DFT results

GeSi$_2$ in I$\bar{4}$m2, uniaxial strain ∥ [001]: +2.4% by PBE0 -> calculated lowest direct bandgap 2.002 eV
ordered Sn$_{0.25}$Si$_{0.75}$ in P$\bar{3}$m1, at 3 gigapascals by HSE -> calculated lowest direct bandgap 0.712 eV
ordered Si$_{0.5}$Ge$_{0.1}$Sn$_{0.4}$ in I$\bar{4}$m2, at 8 gigapascals by HSE -> calculated lowest direct bandgap 0.688 eV
ordered GeS$_{0.5}$Se$_{1.5}$ in Cm by PBEsol+D3(BJ) -> calculated lowest direct bandgap 0.779 eV
PbCd$_4$Se$_5$ in Imm2, [100]–[010] shear strain: +3.6% by GGA-PBEsol -> calculated lowest direct bandgap 1.420 eV
SrMg$_2$Bi$_2$ in I4/mmm, (001)-plane biaxial strain: -2% by QSGW -> calculated lowest direct bandgap 0.938 eV
Sr2YAuO6 in Fm-3m by HSE -> calculated lowest direct bandgap 3.590 eV
ordered In$_{0.75}$Ga$_{0.25}$Te in R3m by HSE06+D3(BJ) -> calculated lowest direct bandgap 0.834 eV, direction-averaged hole mass m$_h$ (harmonic mean) 0.178 m₀, modulus of rigidity (Hill average) 17.90 GPa, E$_{VRH}$ 44.71 GPa, elastic constant C$_{11}$ 66.83 GPa, elastic constant C$_{12}$ 20.33 GPa
CdP2 in Pna21 by DD-RSH-CAM -> calculated lowest direct bandgap 2.462 eV; vs experiment: CdP2 (P43212): band gap 2.06 eV (single crystal, 300 K)
ordered RbAl$_{0.25}$Ga$_{0.75}$Si$_{0.5}$Ge$_{0.5}$ in Imm2, uniaxial strain ∥ [001]: +0.8% by HSE (remark: doubtful: the k-mesh, or the interpolation on it, may be too coarse) -> calculated lowest direct bandgap 0.627 eV
indium phosphide, [110]–[001] shear strain: +1.2% by r2SCAN+D3(BJ) -> calculated lowest direct bandgap 0.971 eV; vs experiment: unstrained InP (zinc-blende, F-43m): band gap 1.29 eV
ordered Ga$_{0.25}$Al$_{0.75}$N in P3m1, uniaxial strain ∥ [0001]: -1.2% by GLLB-SC -> calculated lowest direct bandgap 5.438 eV; vs experiment: Ga0.25Al0.75N (alloy, wurtzite, P63mc): band gap 5.25 eV (film, 300 K, deep-UV photoluminescence)